First-principles data

Crystal; Space group; System; expt.; Method; Result
marcasite-type ruthenium diantimonide(1 0 0) surface; -; 15.0 Å film; bulk RuSb2 (marcasite, Pnnm): band gap 0.29 eV (single crystal, electrical resistivity); LAK; theoretical band-gap energy 0.00 eV
Zr5ScVTe2; Amm2, no. 38; -; -; DFT (LDA); formation energy from the elements -0.51 eV per atom
WMoSe4; Pmma; sheet, 2 layers; -; DFT (LDA); hole conductivity effective mass (directional harmonic mean) 1.136 m0
ordered In0.25Ga0.75N; P3m1, no. 156; neutral gallium vacancy defect (Vac(Ga)) (site 3 of 3), 32-atom cell, from the pure elements; -; DFT-PBEsol; formation enthalpy 6.96 eV
tin(IV) oxide; Cmmm, no. 65; neutral tin vacancy defect (Vac(Sn)) (site 2 of 2), under -2.4% of biaxial strain in the (110) plane, 24-atom cell; -; MS2; theoretical HOMO-LUMO gap 0.000 eV
Cd4ZnSeS4; Cm, no. 8; -; -; PET-OMAD-S (machine-learned potential); formation energy from the elements -0.65 eV per atom
In2S3; P61; Ga substituting for In (5-fold site), 1 in 12; -; DFT-PBEsol; "lattice parameter a 6.858 angstrom; lattice parameter c 18.61 angstrom; mean distance between the dopant and its 5 nearest neighbours 2.440 angstrom; relative variation of the volume per atom -1.545 %"
NbW2Si6(1 0 0) surface; C2/m, no. 12; 11.9 Å film; -; DFT-PBE; mean density of states in a window of roughly ±0.2 eV centred on E_F 0.348 states/eV per atom
chromium(III) oxide chloride; Pmmn, no. 59; 2D sheet, 2 layers; -; r2SCAN+rVV10; conduction-band effective mass 1.21 m0
CdZnSSe; P3m1, no. 156; neutral sulfur self-interstitial (S(i)), 36-atom cell; Cd0.5Zn0.5S0.5Se0.5 (wurtzite, P63mc): band gap 2.43 eV (film, 300 K, optical transmission); PBE0; "theoretical largest gap near E_F 2.572 eV; theoretical HOMO-LUMO gap 2.572 eV"
cubic strontium difluoride(1 1 1) surface; Fm-3m, no. 225; 10.1 Å film; -; PBEsol+D3(BJ); conduction band minimum below the vacuum level 1.41 eV
RuCo5Al6; P4/mmm, no. 123; neutral oxygen at an interstitial site (O(i)), 24-atom cell; -; DFT-PBE; maximum host-atom displacement Δr_max 0.390 angstrom